SOGGA11 predicts that WGe2 (I4/mmm) (remark: without LO-TO splitting) has an ω_max(Γ) of 251 cm⁻¹.
DFT-PBEsol predicts that RbCdClBr2 (P21/m) (-0.75% biaxial strain in the (001) plane) has a lowest ω_opt(Γ) (< 0 if imaginary) of 38.00 cm⁻¹, an average ε∞ of 3.372 and a zero-frequency electronic refractive index (directional average) of 1.836.
DFT-PBEsol gives TaRu5Si4 (P4/mmm) (under 2 GPa pressure) a density of states within about 0.2 eV of the Fermi energy of 0.360 states/eV per atom.
DFT-PBEsol predicts that Pt3Cd (Cmmm) has a mean atomic volume of 15.7 Å^3/atom.
DFT-PBEsol predicts that Ba3SrSn2S8 (C2) has a hole eff. mass (directional harmonic avg.) of 0.835 m₀, a G_VRH of 16.18 GPa, an E_VRH of 41.59 GPa, a max. Γ phonon freq. (computed cell) of 344.6 cm⁻¹, a mixing energy relative to Sr2SnS4 and Ba2SnS4 in the Ama2 structure of -1.661 meV per atom and a Voigt-Reuss-Hill Poisson ratio ν_VRH of 0.285.
DFT-PBEsol predicts that Sc2Se3 (Pnma) ((001) biaxial strain, ε∥ = +4.5%, ε⊥ = 0) has a strain energy of 44.98 meV per atom and an average in-plane stress (tensile positive) of 6.990 GPa.
MS2 gives RuPtGaGe (F-43m) a density of states within about 0.2 eV of the Fermi energy of 0.979 states/eV per atom and a mean carrier speed at the Fermi energy of 3.089 10⁵ m/s.
DFT-r2SCAN gives Al2SiO5 (Pnnm) a unit cell dimension a of 7.791 Å, a b of 7.897 Å, a unit-cell parameter c of 5.558 Å, a ρ of 3.148 g/cm³, a mean NN distance of 1.700 Å and a mean interatomic distance between aluminum and its 5 nearest neighbouring atoms of 1.870 Å. As measured, Al2SiO5 (Pnnm) has a = 7.792, b = 7.896, c = 5.553 Å (back-reflection Weissenberg X-ray, on the paper's own axes) and a density of 3.17 g/cm³ (andalusite, specific gravity).